Computed values

formula; space group; case; method; remark; result; experimental value
SrPtPoO6; P312; -; r2SCAN shifted to the HSE06 gap; -; "zero-frequency electronic refractive index 2.28; optical permittivity ε_opt 5.19; 589 nm refractive index 2.52; birefringence Δn at long wavelengths 0.366; birefringence at 589 nm 0.594; direct absorption onset at α = 1 μm⁻¹ 2.72 eV"; -
Ni2AgZn3; P4/mmm; -; DFT (r2SCAN); metallic, and in good metals electrons carry most of the heat; "Pugh's ductility index (B/G) 2.90; longitudinal sound velocity vL 4.73 km/s; transverse speed of sound 2.30 km/s; Debye sound velocity vD 2.58 km/s; Debye temperature (ΘD) 328 K; glass limit of κ_lat 0.94 W/(m K)"; -
orthorhombic MgBaS₂; No. 62; -; r2SCAN+rVV10; -; "Vzz(Ba) 2.44 ×10²¹ V/m²; EFG asymmetry parameter η at the Ba site 0.02; Ba NQCC (absolute value) 13.9 MHz; highest Ba NQR frequency 6.95 MHz; Vzz(Mg) 0.94 ×10²¹ V/m²; EFG asymmetry parameter η at the Mg site 0.06"; -
triclinic C₁₁H₁₇N₅O; No. 2; -; r2SCAN+rVV10; -; "electron density-of-states effective mass 16 m_0; effective conduction band density of states (300 K) 1.6e+21 per cm³; energy separation to the next conduction band 0.10 eV; mh* 14 m_0; effective hole mass for density of states calculations 10 m_0; valence band effective density of states Nv at 300 K 8.2e+20 per cm³"; -
triclinic Cu₃Rb₇O₈; No. 1; -; DFT (r2SCAN); -; "occupation n_4p per Rb atom 5.9; centroid of the occupied Rb 4p PDOS (E_VBM = 0) -10.48 eV; occupation n_3d per Cu atom 9.0; centroid of the occupied Cu 3d PDOS (E_VBM = 0) -3.02 eV; occupation n_2p per O atom 5.2; centroid of the occupied O 2p PDOS (E_VBM = 0) -1.82 eV"; -
RhIn2Sn; Cmcm; -; DFT (r2SCAN); -; "volume-normalized absorption cross section of a small nanosphere in water (400–700 nm) 12 μm²/μm³; volume-normalized absorption cross section of a small nanosphere in water (700–1350 nm) 3.7 μm²/μm³"; -
monoclinic RuLaP₂; No. 11; -; DFT (r2SCAN); -; "avg. Bader charge (La) 1.63 e; avg. Bader charge (Ru) -0.21 e; avg. Bader charge (P) -0.71 e"; -
tetragonal In₄RhSc₅; No. 123; -; DFT (r2SCAN); -; average interband ε₂ between 800 and 2500 nm 26; -
Nb12CuAl3; Pmmm; -; DFT (r2SCAN); -; "bare plasma frequency ωpl 3.09 eV; RMS Fermi velocity 2.39 ×10⁵ m/s; ρ·λ 13.5 ×10⁻¹⁶ Ω m²; lowest plasma frequency ωp 2.97 eV; ħω_p (max) 3.16 eV; ρ × λ (best axis) 12.7 ×10⁻¹⁶ Ω m²"; -
monoclinic MoCd₂KF₈; No. 10; -; r2SCAN+U; -; μ0M 0.19 T; -
hexagonal CsAs; No. 189; -; r2SCAN+rVV10; -; V/N 37.1 Å^3/atom; volume 37.44 Å³/atom (diffraction)
BaLaBi2S6; P21/c; -; r2SCAN+rVV10; -; "Bader volume averaged over Ba sites 26.2 Å³; Bader volume averaged over La sites 20.3 Å³; Bader volume averaged over Bi sites 22.6 Å³; Bader volume averaged over S sites 27.3 Å³"; -
trigonal Ni₂Co₇; No. 162; -; DFT (r2SCAN); -; "occupation n_3d per Co atom 7.7; centre of gravity of the occupied Co 3d states with respect to the Fermi energy -2.93 eV; occupation n_3d per Ni atom 8.8; centre of gravity of the occupied Ni 3d states with respect to the Fermi energy -2.38 eV"; -
Nd2Ru3Ge5; Ibam; -; DFT (r2SCAN); -; formation energy per atom -0.68 eV atom⁻¹; -
monoclinic Mn₄MgO₈; No. 12; -; r2SCAN+U; -; "Bader volume averaged over Mg sites 4.3 Å³; Bader volume averaged over Mn sites 7.7 Å³; Bader volume averaged over O sites 12.3 Å³"; -
orthorhombic Cd₂MgS₃; No. 36; -; DFT (r2SCAN); -; "occupation n_4d per Cd atom 10; centroid of the occupied Cd 4d PDOS (E_VBM = 0) -7.26 eV; occupation n_3p per S atom 5.3; centroid of the occupied S 3p PDOS (E_VBM = 0) -1.70 eV"; -
orthorhombic Pd₃B; No. 44; -; DFT (r2SCAN); -; "ε2^inter(0.5 eV) 42; ε2^inter(0.75 eV) 46; ε2^inter(1 eV) 43; ε2^inter(1.25 eV) 29; ε2^inter(1.5 eV) 26; ε2^inter(2 eV) 17"; -
alpha-ThC₂; -; -; DFT (r2SCAN); -; "single-crystal elastic constant C11 217 GPa; single-crystal elastic constant C12 85.4 GPa; single-crystal elastic constant C13 95.0 GPa; single-crystal elastic constant C22 176 GPa; single-crystal elastic constant C23 100 GPa; single-crystal elastic constant C33 169 GPa"; -
rhombohedral MnBaLi₃N₃; No. 148; -; DFT (r2SCAN); -; "Bader volume averaged over Li sites 3.2 Å³; Bader volume averaged over Ba sites 23.3 Å³; Bader volume averaged over Mn sites 11.7 Å³; Bader volume averaged over N sites 18.8 Å³"; -
Pd5SnGe; P4/mmm; -; DFT (r2SCAN); -; "shortest Pd–Ge bond length 2.50 angstrom; shortest Pd–Sn bond length 2.84 angstrom"; -
rhombohedral SnCrS₂; No. 166; -; DFT (r2SCAN); metallic, and in good metals electrons carry most of the heat; "Pugh's ductility index (B/G) 2.43; longitudinal sound velocity vL 4.74 km/s; transverse speed of sound 2.44 km/s; Debye sound velocity vD 2.73 km/s; Debye temperature (ΘD) 296 K; glass limit of κ_lat 0.71 W/(m K)"; -
monoclinic SnTiInCl₆; No. 5; -; r2SCAN+U+rVV10; -; "Bader volume averaged over In sites 31.7 Å³; Bader volume averaged over Ti sites 9.7 Å³; Bader volume averaged over Sn sites 24.6 Å³; Bader volume averaged over Cl sites 30.5 Å³"; -
tetragonal EuCs₂Br₂Cl₂; No. 139; -; r2SCAN+rVV10; -; "Eu NQCC (absolute value) 60.6 MHz; highest Eu NQR frequency 18.2 MHz; Vzz(Br) 1.55 ×10²¹ V/m²; EFG asymmetry parameter η at the Br site 0.00; Br NQCC (absolute value) 11.6 MHz; highest Br NQR frequency 5.80 MHz"; -
monoclinic Au₄Mg₂Ba₃; No. 12; -; DFT (r2SCAN); -; "Ba 5d partial density of states at the Fermi level per eV per Ba atom 0.96; Au 5d partial density of states at the Fermi level per eV per Au atom 0.050"; -
tetragonal PbCs₂Cl₂F₂; No. 139; -; r2SCAN+rVV10; -; "occupation n_3p per Cl atom 5.7; centroid of the occupied Cl 3p PDOS (E_VBM = 0) -1.85 eV; occupation n_2p per F atom 5.7; centroid of the occupied F 2p PDOS (E_VBM = 0) -3.45 eV"; -
orthorhombic OsTb₃; No. 62; Mössbauer signal from 189Os nuclei; DFT (r2SCAN); -; Os Mössbauer isomer shift with respect to the ¹⁸⁹Ir source -2.29 mm/s; -
monoclinic C₁₄H₁₀Au₂CuN₆; No. 14; -; r2SCAN+rVV10; -; total magnetic moment per atom 0.03 μ_B/atom; -
hexagonal SnPtCeH₂; No. 194; -; DFT (r2SCAN); -; total magnetic moment per atom 0.19 μ_B/atom; -
orthorhombic Al₄CuRh₃; No. 47; -; DFT (r2SCAN); -; "occupation n_4d per Rh atom 8.5; centre of gravity of the occupied Rh 4d states with respect to the Fermi energy -3.30 eV; occupation n_3d per Cu atom 9.7; centre of gravity of the occupied Cu 3d states with respect to the Fermi energy -3.93 eV; occupation n_3p per Al atom 2.2; centre of gravity of the occupied Al 3p states with respect to the Fermi energy -4.53 eV"; -
tetragonal AlCu₄Pt₅; No. 123; -; DFT (r2SCAN); -; "volume-normalized absorption cross section of a small nanosphere in water (400–700 nm) 19 μm²/μm³; volume-normalized absorption cross section of a small nanosphere in water (700–1350 nm) 4.2 μm²/μm³"; -
monoclinic Ba₆GeP₂; No. 12; -; r2SCAN+rVV10; -; "single-crystal elastic constant C44 10.8 GPa; single-crystal elastic constant C55 9.9 GPa; single-crystal elastic constant C66 5.5 GPa; single-crystal elastic constant C15 1.1 GPa; single-crystal elastic constant C25 -0.5 GPa; single-crystal elastic constant C35 -3.3 GPa"; -
monoclinic UAl₂O₆; No. 12; -; DFT (r2SCAN); -; energy separation between the two highest valence bands 0.38 eV; -